Mg2MnHfO6 [R3] / r2SCAN+U / K0 192 GPa
BaIr4Si4 [I4/m] / r2SCAN / K0 169 GPa
Rh4GeAs3 [Pm] / r2SCAN / K0 176 GPa
Mg6RhIn [R-3m] / r2SCAN / K0 58 GPa
ZrAu2Zn6 [C2/m] / r2SCAN / K0 101 GPa
BaCu2Ge3O9·H2O [Cmcm] / r2SCAN / K0 96 GPa
BaNiCu [P21/m] / r2SCAN+rVV10 / K0 26 GPa
tetragonal bismuth oxychloride [P4/nmm] / r2SCAN+rVV10 / K0 61 GPa; vs experiment: BiOCl (P4/nmm): bulk modulus = 54 GPa (nanostructure, high-pressure X-ray diffraction)
Y2Ir3Cu [R-3m] / r2SCAN / K0 182 GPa
Nb2S [P4/nmm] / r2SCAN+rVV10 / K0 101 GPa
ZnTa2(P2O7)3 [P21/c] / r2SCAN / K0 40 GPa
C4H14Br4N2Sn [P21/c] / r2SCAN+rVV10 / K0 12 GPa
CaCo2SiC [Cmcm] / r2SCAN / K0 150 GPa
ordered Hf0.75Zr0.25O2 [I-42m] / r2SCAN / K0 197 GPa
RbBe4(BO3)3 [Pnma] / r2SCAN / K0 64 GPa
Mg2CuAl3 [P63/mmc] / r2SCAN / K0 79 GPa
Rh3CuAl2 [P4/mmm] / r2SCAN / K0 212 GPa
C10H12CuN2O8S2 [P21/c] / r2SCAN+rVV10 / K0 24 GPa
MnSeO3 [Pnma] / r2SCAN+U / K0 88 GPa
Ir8Pd [I4/mmm] / r2SCAN / K0 351 GPa
Sc2GaS [Cmcm] / r2SCAN / K0 94 GPa
Ti6PdAl [C2/m] / r2SCAN / K0 115 GPa
La3Cu2Zn9 [Immm] / r2SCAN / K0 74 GPa
Sc3PdPtIn3 [P-6] / r2SCAN / K0 96 GPa
defect chalcopyrite CdAl2Te4 [I-4] / r2SCAN+rVV10 / K0 33 GPa
Ba3ScIrO6 [R-3c] / r2SCAN / K0 116 GPa
Y8CP3S3 [R-3m] / r2SCAN / K0 87 GPa
Ta2V3Si [P63/mmc] / r2SCAN / K0 207 GPa
Fe6NiPt [Cmmm] / r2SCAN / K0 191 GPa
Ag2B2SeS3 [C2] / r2SCAN / K0 90 GPa
Rb3Au3Sb2 [R-3m] / r2SCAN+rVV10 / K0 22 GPa
C2H10Li2N2O8S2 [C2/c] / r2SCAN+rVV10 / K0 36 GPa